DFT results

Task: estimate the r²SCAN result for an O atom (bonded to 2 In and 1 Ga; 2.78 Å from the defect) at interstitial H (charge -1; as H on metal; nearest metals Ga at 1.6 Å, In at 2.1 Å, In at 2.7 Å, Zn at 3.3 Å and In at 3.4 Å) in amorphous InGaZnO4 (remark: such values missed their lab check; a learned potential made the glass; usually not the lowest form at this charge).
Answer: ¹⁷O quadrupolar coupling constant C_Q 4.34 MHz and asymmetry parameter η of the electric field gradient tensor 0.45

Q: What does ωB97M(2)//PBE0-D3(BJ) give for the gas-phase reaction NbO(OtBu)3 → NbO(OH)(OtBu)2 + Me2C=CH2 (remark: not checked against measurements)?
A: The heat of reaction at 298 K (ΔH, negative if exothermic) is 80.7 kJ mol⁻¹.

Task: estimate the RPBE//rev-vdW-DF2 result for a (301) slab of diplatinum silicide (space group I4/mmm) (outer planes as cut: Pt/Pt/Si/Pt at depths of 0.0/0.6/1.0/1.3 Å, axes: 4.0 × 4.0 × 6.0 Å) (remark: not checked against measurements).
Answer: work function 4.7 eV
In the lab, Pt2Si (I4/mmm) shows a work function of 5.17 eV (photoemission in ultrahigh vacuum).

Q: What does r2SCAN-D4//ωB97X-D3(BJ) give for the gas-phase dissociative electron attachment e⁻ + Hf(NMe2)(OH)2 → Hf(OH)2⁻ + NMe2 (remark: not checked against measurements)?
A: The thermodynamic threshold energy at 0 K is 3.64 eV.

Q: What does ωB97M-V//ωB97X-D3(BJ) give for the gas-phase dissociation InCl(OtBu)⁺ → In(OtBu)⁺ + Cl (remark: not checked against measurements; the ion is at best metastable)?
A: The D(0 K) is 2.83 eV.

Q: What does HSE06 + Boltzmann transport with a constant mean free path give for LuRhGe (space group Pnma) (r2SCAN cell and atomic positions, with c > a > b) (remark: not checked against measurements)?
A: The three-axis average of the transverse orbital MR at a field-mean free path product of 100 T nm is 0.82 %, the three-axis average of the transverse orbital MR at a field-mean free path product of 1000 T nm is 29 %, the orbital LMR at B × MFP = 100 T nm (mean of three axes) is 0.37 % and the orbital LMR at B × MFP = 1000 T nm (mean of three axes) is 12 %.

Task: estimate the r²SCAN result for wurtzite Al0.83Sc0.17N with compensating vacancies on 2.08% of the cation sites and compensating vacancies on 2.08% of the N sites (stress-free, one quasi-random Al39Sc8N47 cell, single domain).
Answer: elastic modulus C11 325 GPa, elastic modulus C12 138 GPa, elastic modulus C13 111 GPa, elastic modulus C33 251 GPa and elastic modulus C44 101 GPa

Task: estimate the LDA result for ZrO₂ in the polar orthorhombic Pca2_1 structure with Y replacing 6.25% and Si replacing 3.12% of the cations, charge-balanced by vacancies on 1.56% of the O sites (zero stress, one Zr₂₉Y₂SiO₆₃ SQS supercell, coherent switching, oxygen moving across the cation planes, Pbcm pathway) (remark: not checked against measurements).
Answer: ferroelectric switching energy barrier 119.2 meV per formula unit, energy offset of the reversed-polarization state from the starting state, without dopant migration 9.6 meV per formula unit and ferroelectric polarization Ps along c, half of the total reversal 2P_s 71.8 μC cm⁻²

Q: What does rev-vdW-DF2//r2SCAN+rVV10 give for the reaction HfCl4 → HfCl3* + Cl* (dissociative adsorption) on molybdenum (110) surface with half a monolayer of oxygen adsorbed in three-fold hollows in a (2×1) pattern (in-plane supercell area 1.12 nm²) (remark: not checked against measurements; other bonds change too)?
A: The ΔE_rxn from the separated reactants to the product is -2.34 eV.

Task: estimate the GGA-PBEsol result for perovskite SrZrO3 ((001) film at -2% biaxial strain, space group P21/m) (remark: not checked against measurements).
Answer: calculated bandgap 3.8 eV

Q: What does PBE0-D3(BJ)/SMD//B3LYP-D4 with 12 explicit outer waters give for the aqueous deprotonation with ligand loss [Co(C₂HO₄)(H₂O)₅]⁺ → [Co(C₂O₄)(H₂O)₄] + H₂O + H⁺ (ligand, in any protonation state: oxalate) (remark: the same calculation in ωB97M-V/SMD missed its lab check; the method's mean absolute error on like measurements is 2.2 log units)?
A: The acid ionization constant (pK_a) at 25 °C is -2.8.

Task: estimate the LDA on r2SCAN+rVV10 geometries result for aluminum replacing hafnium paired with a vacancy of oxygen at the 180-degree domain wall on (100) in polar orthorhombic (Pca21) HfO₂ (with the tetragonal pattern reversed and the polar layers in register, charge +1, defect at (0, 0, 0) and (-0.25, -0.25, 0.25) of the non-polar parent's cell, 3-fold O site, one defect per 51 Å² of wall) (remark: not checked against measurements; uncorrected for its images' field, which can attract the wall).
Answer: absolute difference in defect energy between the two domains 0.003 eV

Task: estimate the r²SCAN result for InP (F-43m) with S on 6.25% of the P sites (1.2×10²¹ cm⁻³) (periodic array of neutral dopants, at the undoped r2SCAN+rVV10 lattice, no spin-orbit coupling) (remark: the same calculation in HSE06 missed its lab check).
Answer: Burstein–Moss shift of the undoped host at the same electron concentration in the rigid-band approximation 1.125 eV, optical effective mass m*_opt from rigidly filling the undoped host's conduction band with as many electrons 0.301 mₑ and unscreened plasma frequency ħω_p (rigid-band model of the undoped host, same electron density) 2.37 eV

Q: What does PBE0-D3(BJ)//ωB97X-D3(BJ) give for cleavage of the Ru(CO)₄–Br bond in gas-phase RuBr(CO)₄ (remark: not checked against measurements)?
A: The D_0 is 2.42 eV.

Q: What does HSE06 on r2SCAN geometries give for a Ga atom (bonded to 4 O; 3.57 Å from the defect) at interstitial H (charge -1; as a hydroxyl; nearest metals Ga at 2.5 Å, Ga at 2.6 Å, Zn at 2.6 Å, In at 2.8 Å and Ga at 2.8 Å) in amorphous In-Ga-Zn oxide (In:Ga:Zn = 1:2:1) (remark: such values missed their lab check; a learned potential made the glass; it may ionize in a larger cell; metals trap two of the electrons, and in HSE06 such forms are almost never as stable as charge +1; the sign means little, as η is near 1)?
A: The nuclear quadrupole coupling constant C_Q of ⁷¹Ga is 15.1 MHz.

Task: estimate the LAK on r2SCAN geometries result for an H atom (of a hydroxyl; nearest O at 0.968 and 2.53 Å; its O has In at 2.12 Å (which has 6 O), In at 2.20 Å (5 O)) at an O vacancy holding two H (charge +2; as one H on metal and a hydroxyl; the missing O was bonded to 3 In; nearest metals In at 1.8 Å, In at 2.3 Å, In at 2.3 Å, In at 3.2 Å and In at 3.6 Å) in amorphous 10:1:1 indium-gallium-zinc oxide (remark: such values missed their lab check, which had only other elements; a learned potential made the glass).
Answer: ²H NMR quadrupolar coupling parameter C_Q 0.295 MHz and asymmetry parameter η of the electric field gradient tensor 0.05

Q: What does scalar-relativistic r2SCAN give for a free pair of neutral zinc and arsenic atoms (unrestricted formalism, lowest electronic state obtained)?
A: The S² expectation value at an internuclear distance of 0.25 Å is 0.75, the S² expectation value at an internuclear distance of 0.3 Å is 0.75, the S² expectation value at an internuclear distance of 0.35 Å is 0.75, the S² expectation value at an internuclear distance of 0.4 Å is 0.75, the S² expectation value at an internuclear distance of 0.45 Å is 8.75 and the S² expectation value at an internuclear distance of 0.5 Å is 0.76.

Task: estimate the r2SCAN+rVV10 result for polar orthorhombic (Pca21) HfO2 with Be on 3.12% of the cation sites and compensating vacancies on 1.56% of the O sites (stress-free, one quasi-random Hf31BeO63 cell, uniform polarization reversal with the polar and spacer layers swapping roles) (remark: not checked against measurements).
Answer: energy offset of the reversed-polarization state from the starting state, without dopant migration -2.0 meV per formula unit and ferroelectric polarization Ps along c, half of the total reversal 2P_s 47.7 μC cm⁻²

Q: What does PBEsol on HSE06 geometries give for a gallium vacancy neighboring hydrogen in an interstitial position in wurtzite gallium(III) nitride (space group P6₃mc) (charge +1, spin 3/2, about Cs symmetry, nucleus: H with 1 N at 1.02 Å, part of the defect, 2.7 Å from the atom with the most spin) (remark: a state with opposed spins is lower; the ground state is unsure)?
A: The ¹H isotropic hyperfine coupling constant is 1.02 MHz, the axial component b of the ¹H hyperfine tensor (with A∥ = a + 2b) is 1.04 MHz and the local spin population from Voronoi analysis is 0.024 electrons.

Task: estimate the ωB97M-V//ωB97X-D3(BJ) result for the unimolecular decomposition of isolated SnClI₂⁺ to Cl and a rearranged SnI₂⁺ ion (remark: not checked against measurements).
Answer: D(0 K) 2.89 eV

Q: What does PBE0-D3(BJ)//ωB97X-D3(BJ) give for Br⁺ fragment ion production via e⁻ + CClBr₂I → CClBrI + Br⁺ + 2e⁻ in the gas phase?
A: The thermodynamic threshold energy at 0 K is 13.88 eV.

Q: What does r²SCAN give for phosphorus in an interstitial position in rock-salt magnesia (remark: the spin is unsure; a lower state may be missing)?
A: The no. of unpaired e⁻ (charge +5) is 0.0, the no. of unpaired e⁻ (charge +3) is 0.0, the no. of unpaired e⁻ (charge +1) is 0.0, the no. of unpaired e⁻ (charge 0) is 1 and the no. of unpaired e⁻ (charge -1) is 0.0.

Task: estimate the HISS result for O vacancy decorated with 2 H atoms near the amorphous Al₂O₃/amorphous InGa₃Zn₂O₈ interface (0.8 Å deep in a-InGa₃Zn₂O₈, measured from interface 2) (remark: one site in one model; a lower structure may be missing; the passivant doesn't stay bonded at the defect; not checked against measurements).
Answer: defect passivation energy, H₂ molecule reference, mid-gap Fermi level of amorphous InGa₃Zn₂O₈ (negative = energy released) -3.80 eV

Task: estimate the PBE0-D3(BJ)//ωB97X-D3(BJ) result for the gas-phase dissociative electron attachment e⁻ + ZnHEt → ZnH⁻ + C2H5 (remark: not checked against measurements).
Answer: thermodynamic threshold energy at 0 K 1.95 eV